crystal	symmetry	case	functional	remark	calculated smallest valence-to-conduction band gap at the same k-point [eV]	experimental value
GeSi2N4	P21/m	at 15 GPa	DFT (PBEsol)	-	4.294	-
trigonal S6SnSr2Zr	P-3m1	external pressure of 4.5 GPa	r2SCAN meta-GGA	-	0.495	-
trigonal Hg2STe	P3m1	(0001)-plane biaxial strain: -1%	r2SCANh	doubtful: the k-mesh, or the interpolation on it, may be too coarse	0.270	-
tetragonal HgKO2Rb	I4mm	+1.2% [001] uniaxial strain	MS2	-	2.397	-
CuPt-ordered AsGa2P	-	-	HSE06 hybrid DFT	-	1.607	GaP0.5As0.5 (alloy, F-43m): smallest direct gap = 2.04 eV (polycrystal, 1e+17 carriers per cm³, 300 K, electroreflectance)
Na2MgSi2O6	R-3	-	HSE06@PBE	-	5.398	-
zinc-blende AlN	-	-	GW (G₀W₀@PBE)	-	5.576	AlN (F-43m): smallest direct gap = 5.93 eV (film, spectroscopic ellipsometry)
orthorhombic AsIn6P5	C222	-	PBE0@PBE	-	1.633	-
Bi2S2Se	-	2D sheet	HSE06 hybrid DFT	-	1.961	-
monoclinic MoO6W	P2_1/m	(001)-plane biaxial strain: +3%	HSE06@PBE	-	1.724	-
Al5P4As	I-4	-	HSE06 hybrid DFT	-	2.675	-
wurtzite AlP	-	-	GW (G₀W₀@LDA)	-	3.223	AlP (F-43m): smallest direct gap = 3.62 eV
LiAlTi2O6	Pmm2	at 9 GPa	HSE06 hybrid DFT	-	2.984	-
rhombohedral RbS2Y	R-3m	(11-20)-plane biaxial strain: -1%	HSE06@PBE	-	4.058	-
orthorhombic LaYO3	Pnma	started as Pnma	HSE06@PBE	-	7.200	-
orthorhombic Al2As3Ga2Sb	Fmm2	[001]–[010] shear strain: +5.4%	HSE06@PBE	-	1.150	-
PbGe3Se4	Cm	-	WC	-	0.159	-
pyrargyrite (Ag3S3Sb)	-	-	HSE06@PBE	-	1.849	-
tetragonal SeTeZn2	P-4m2	(100)-plane biaxial strain: +1%	WC	-	0.618	unstrained ZnSe0.5Te0.5 (alloy, F-43m): band gap = 2.12 eV
rhombohedral Al2Ga2LuO12Sc3	R3	-	DFT (PBE)	-	4.396	-
O4PbSn3	-	2D sheet	HSE06@PBE	-	3.743	-
tetragonal BeO2Zn	I-42d	-	vdW-DF-cx	-	2.863	-
tetragonal HfS4Ti	I4_1/amd	-	WC	-	1.233	-
hexagonal O2Si	P6_222	(11-20)-plane biaxial strain: +1%	DFT (PBE)	-	5.553	unstrained O2Si (P42/mnm): optical gap = 8.75 eV (single crystal, 290 K, optical absorption threshold)